BaCaSi4 [P6/mmm] (2 + 2 superlattice) was studied in PET-OMAD-S (machine-learned potential), where its volume equals 22.0 Å³/atom.
Within DFT-PBEsol, Ni2ZnHgGa2 [Pmmm] (1 + 1 superlattice) is found to have a volume of 15.8 Å³/atom.
Within PET-MAD-S 1.6 (machine-learned potential), Ba2MgZnN [P4/mmm] is found to have a volume of 27.6 Å³/atom.
Within DFT-PBEsol, ordered Mo1.5W1.5Si [R-3] (2 + 2 superlattice) is found to have a volume of 14.5 Å³/atom.
ordered K0.5Na0.5CuTe0.5Se0.5 [P-3m1] (2 + 2 superlattice) was studied in DFT-HSE06, where its volume equals 24.5 Å³/atom.
AlTe [P63/mmc] was studied in mBEEF, where its volume equals 24.3 Å³/atom.
ordered RhAl0.5In0.5 [Fm-3m] (1 + 1 superlattice) was studied in r2SCAN+rVV10, where its volume equals 14.9 Å³/atom.
Within PET-MAD-S 1.6 (machine-learned potential), PbSeS [P4/nbm] (2 + 2 superlattice) is found to have a volume of 25.7 Å³/atom.
Sc2SeSF2 [Pmm2] (3 + 3 superlattice) was studied in DFT-PBEsol, where its volume equals 14.1 Å³/atom.
ordered CoNiSn0.5Si0.5 [Pmc21] (1 + 1 superlattice) was studied in DFT-PBEsol, where its volume equals 11.9 Å³/atom.
Within r2SCAN+D3(BJ), YLuH2ClI3 [P3m1] (2 + 2 superlattice) is found to have a volume of 24.2 Å³/atom.
Within DFT-PBEsol, NbAgIrCu [Pmmm] is found to have a volume of 15.0 Å³/atom.
ordered PbSe0.5S0.5 [P4/mmm] (1 + 1 superlattice) was studied in PET-MAD-S 1.6 (machine-learned potential), where its volume equals 28.2 Å³/atom.
Within DFT-r2SCAN, Ta5Mn [Cmmm] is found to have a volume of 16.8 Å³/atom.
CaCoAuSi2 [I-4m2] was studied in PET-OMat-S (machine-learned potential), where its volume equals 17.1 Å³/atom.
TiSiO4 [I41md] was studied in PET-OMat-S (machine-learned potential), where its volume equals 9.3 Å³/atom.
Within SevenNet-l3i5 (machine-learned potential), Fe3CoAl2In2 [P4mm] (2 + 2 superlattice) is found to have a volume of 13.6 Å³/atom.
BaIrS2 [Cmcm] was studied in HSE12+SOC, where its volume equals 24.8 Å³/atom.
Li2GeSe3 [Cc] was studied in PET-OMAD-S (machine-learned potential), where its volume equals 23.2 Å³/atom.
ordered Ba0.5Sr0.5FeCoP2 [C222] (1 + 1 superlattice) was studied in DFT-PBEsol, where its volume equals 16.5 Å³/atom.
Within WC, NiAs-type BaO [P63/mmc] is found to have a volume of 20.0 Å³/atom.
Within SevenNet-l3i5 (machine-learned potential), ordered Mo0.5W0.5N [P-6m2] (1 + 1 superlattice) is found to have a volume of 10.4 Å³/atom.
MgCdTe2 [P-3m1] (3 + 3 superlattice) was studied in DFT-HSE06, where its volume equals 27.3 Å³/atom.
IrGe [P63/mmc] was studied in revTPSS, where its volume equals 15.9 Å³/atom. In the lab, IrGe (Pnma) shows a volume of 15.37 Å³/atom (diffraction).
Within DFT-r2SCAN, wurtzite GaAs [P63mc] is found to have a volume of 22.7 Å³/atom. In the lab, GaAs (F-43m) shows a volume of 22.59 Å³/atom (diffraction).
Within r2SCAN+rVV10, MnPtSe2S2 [P21/m] (2 + 2 superlattice) is found to have a volume of 20.1 Å³/atom.
ordered K0.5Rb0.5CuC2 [P4/mmm] (1 + 1 superlattice) was studied in DFT-r2SCAN, where its volume equals 23.7 Å³/atom.
Hf2CoIrNi2Si6 [R3m] (2 + 2 superlattice) was studied in DFT-r2SCAN, where its volume equals 15.0 Å³/atom.
Within DFT-PBEsol, TiGeO4 [I41/a] is found to have a volume of 9.4 Å³/atom.
SbNbO4 [Cmc21] was studied in DFT-PBEsol, where its volume equals 13.7 Å³/atom. Experimentally, SbNbO4 (Pna21) has a volume of 13.47 Å³/atom (diffraction).
Within MACE-MPA-0 (machine-learned potential), Pt3PdCoNiSi6 [Pm] is found to have a volume of 13.5 Å³/atom.
K2ScInO4 [P-3m1] (1 + 1 superlattice) was studied in DFT-PBEsol, where its volume equals 14.0 Å³/atom.